[r²SCAN] monoclinic Pd(HF2)F4 [C2/m]: mean atomic volume = 12.5 Å³ per atom
[r²SCAN] monoclinic Mg2CoTa2O8 [C2/c]: mean atomic volume = 11.0 Å³ per atom
[HSE] monoclinic Sr3La4O9 [Cc]: mean atomic volume = 16.3 Å³ per atom
[r²SCAN] tetragonal Nb4W5 [I4/mmm]: mean atomic volume = 16.7 Å³ per atom
[r²SCAN] tetragonal Sr5HgSi2 [I4/mcm]: mean atomic volume = 34.2 Å³ per atom
[HSE] monoclinic Na2CuFeO4 [P2/m]: mean atomic volume = 10.9 Å³ per atom
[r²SCAN] orthorhombic La2CoC [Immm]: mean atomic volume = 24.7 Å³ per atom
[r²SCAN] HoCuAs2 [P4/nmm]: mean atomic volume = 18.4 Å³ per atom; vs experiment: volume 18.34 Å³/atom (diffraction)
[r2SCAN+rVV10] monoclinic Tl2ThTe3 [C2/m]: mean atomic volume = 36.9 Å³ per atom
[r2SCAN+rVV10] trigonal Sr2Bi2S5 [P-3m1]: mean atomic volume = 26.6 Å³ per atom
[r2SCAN+rVV10] rhombohedral InSiS [R-3m]: mean atomic volume = 24.4 Å³ per atom
[r2SCAN+rVV10] BaIn4Se7 [Pmn21]: mean atomic volume = 29.8 Å³ per atom
[r²SCAN] monoclinic HoNi2B2 [C2/c], NM calculation: mean atomic volume = 11.8 Å³ per atom; vs experiment: HoNi2B2 (C2/c): volume 12.08 Å³/atom (diffraction)
[r²SCAN] Ti3IrO [Cmcm]: mean atomic volume = 13.4 Å³ per atom
[PBE0] orthorhombic Sr2La2O5 [Cmce]: mean atomic volume = 15.9 Å³ per atom
[r2SCAN+rVV10] tetragonal Ti3Mo2 [I4/mmm]: mean atomic volume = 16.1 Å³ per atom
[HSE] LaCuW2O8 [P-1]: mean atomic volume = 13.7 Å³ per atom; vs experiment: volume 13.50 Å³/atom (diffraction)
[HSE] orthorhombic InGaN2 [Pmc2_1]: mean atomic volume = 13.3 Å³ per atom
[r²SCAN] monoclinic TlY5Te5 [C2/m]: mean atomic volume = 32.3 Å³ per atom
[r2SCAN+rVV10] cubic Na2Sr6Ir [Fm-3m]: mean atomic volume = 46.5 Å³ per atom
[r2SCAN+rVV10] orthorhombic Sr3AlSb3 [Cmce]: mean atomic volume = 34.1 Å³ per atom
[r2SCAN+rVV10] KAu3Ga4 [P4/mmm]: mean atomic volume = 20.8 Å³ per atom
[r²SCAN] hexagonal perovskite NaBa3Ru2O9: mean atomic volume = 14.4 Å³ per atom; vs experiment: volume 14.40 Å³/atom (293 K, diffraction)
[r²SCAN] m-HfO2: mean atomic volume = 11.5 Å³ per atom; vs experiment: volume 11.53 Å³/atom (diffraction)
[GGA-PBEsol] tetragonal Sc4Ag3Ga [P4/mmm]: mean atomic volume = 19.1 Å³ per atom
[rev-vdW-DF2] orthorhombic Pd2PtAg [Pmmm]: mean atomic volume = 15.6 Å³ per atom
[r²SCAN] tetragonal Zr3P [P4_2/n]: mean atomic volume = 19.7 Å³ per atom
[r2SCAN+U] monoclinic K2CrO3 [C2/c]: mean atomic volume = 15.3 Å³ per atom
[r²SCAN] tetragonal Ag2CuAsSe4 [I-4]: mean atomic volume = 24.3 Å³ per atom
[r²SCAN] tetragonal Mg2CdZnSe4 [I-4]: mean atomic volume = 25.9 Å³ per atom
[r²SCAN] tetragonal Ba3Sc2O7 [I4/mmm]: mean atomic volume = 15.8 Å³ per atom
[r2SCAN+rVV10] InAl4As5 [Imm2]: mean atomic volume = 23.7 Å³ per atom